DFT results

orthorhombic Ge₂SSe (No. 25) by PET-OMAD-S (machine-learned potential) -> formation energy from the elements -0.3 eV/atom
rhombohedral LiHNb₂O₆ (No. 146) by DFT-PBE -> mean atomic volume 10 A^3/atom
monoclinic InGa₂Al₂As₅ (No. 8), +1% isotropic strain within the (001) plane by DFT (r2SCAN) -> reciprocal of the direction-averaged inverse hole effective mass 0.174 m₀, strain energy 1.844 meV per atom, mean in-plane normal stress in the tension-positive convention 1.264 GPa
MoAs (I41md), on the lattice of TaAs by DFT (r2SCAN) -> lowest optical-branch frequency at the BZ center (negative for an imaginary mode) 109.7 1/cm
tetragonal Zr₂Ga₃Al₃ (No. 119), -0.8% isotropic strain within the (001) plane by DFT (r2SCAN) -> DOS near E_F (about ±0.2 eV) 0.229 states/eV per atom
Ti5C2N3 (I4/mmm), -0.5% biaxial strain in the (110) plane by DFT-PBE -> DOS near E_F (about ±0.2 eV) 0.332 states/eV per atom, strain energy 0.917 meV per atom, mean in-plane normal stress in the tension-positive convention -3.204 GPa
Fe2Ga3Al3 (P2/m), +0.5% biaxial strain in the (001) plane by DFT-PBE -> cell length a 6.307 angstrom, b-axis lattice constant 6.513 angstrom, c lattice constant 6.264 angstrom, density ρ 5.186 g/cc, nearest-neighbor distance averaged over all atoms 2.384 angstrom, shortest Fe–neighbor distance in the first coordination shell 2.365 angstrom
monoclinic Sn₄S₅Se₃ (No. 6), same cell size and shape as W₄S₅Se₃ by optB88-vdW -> DOS near E_F (about ±0.4 eV) 0.389 states/eV per atom
monoclinic BiSbTe₃ (No. 5) by PET-OMAD-S (machine-learned potential) -> formation energy from the elements -0.1 eV/atom
rhombohedral SnSi₄C₅ (No. 160), pressure: 12 GPa by PET-MAD-S 1.6 (machine-learned potential) (remark: without LO-TO splitting) -> ω_max(Γ) 980 1/cm
tetragonal La₂MnAlO₆ (No. 123) by DFT-PBEsol -> mean atomic volume 11 A^3/atom
NbN (I41md) by SevenNet-0 (machine-learned potential) -> K_0 310 GPa [experiment: NbN (hexagonal epsilon-NbN, P63/mmc): bulk modulus = 360 GPa (powder, synchrotron XRD in diamond-anvil cell)]
tetragonal HfV₂GeO₈ (No. 115) by DFT-PBEsol -> mean atomic volume 10 A^3/atom
Pd4In5Ga3 (P-43m) by DFT (LDA) -> calculated energy gap 0.0 eV
Ga3AlAs4 (Cm) by GFN1-xTB (tight binding) (remark: without LO-TO splitting) -> ω_max(Γ) 323 1/cm
monoclinic BaZnOSe (No. 6), -1.5% isotropic strain within the (001) plane by DFT-PBE -> cell length a 7.115 angstrom, b-axis lattice constant 3.785 angstrom, c lattice constant 13.59 angstrom, density ρ 5.415 g/cc, nearest-neighbor distance averaged over all atoms 2.269 angstrom, shortest Zn–neighbor distance in the first coordination shell 1.891 angstrom
trigonal HgZn₂SeTe₂ (No. 156), -2.4% isotropic strain within the (0001) plane by DFT-PBEsol -> mean atomic volume 27 A^3/atom
trigonal SnSi₅C₆ (No. 156) by DFT (LDA) (remark: doubtful: it includes the strain energy of another functional's geometry) -> formation energy from the elements 0.0 eV/atom
cubic Co (No. 225) by DFT-PBE -> mean atomic volume 11 A^3/atom [experiment: volume = 11.13 Å³/atom (diffraction)]
MnCuB8 (C2/m), at 3 GPa by DFT-PBEsol -> mean atomic volume 8 A^3/atom
rhombohedral Li₂Mn₃GaO₈ (No. 166), pressure: 16 GPa by DFT (r2SCAN) -> relative change in volume ΔV/V_0 -8.288 %
cubic KSrHfBiO₆ (No. 216), +1.5% biaxial (111) strain at constant perpendicular cell length by DFT-PBE -> nearest-neighbor distance averaged over all atoms 2.260 angstrom, shortest Sr–neighbor distance in the first coordination shell 2.919 angstrom, maximum first-shell bond length around strontium 3.015 angstrom
cubic Al (No. 225), +2% biaxial (001) strain at constant perpendicular cell length by MEAM (force field) -> strain energy 6.577 meV per atom, mean in-plane normal stress in the tension-positive convention 3.042 GPa
monoclinic Sc₃Y₂Al₃N₈ (No. 8), same cell size and shape as Sc₃In₂Al₃N₈ by SCAN -> reciprocal of the direction-averaged inverse hole effective mass 0.476 m₀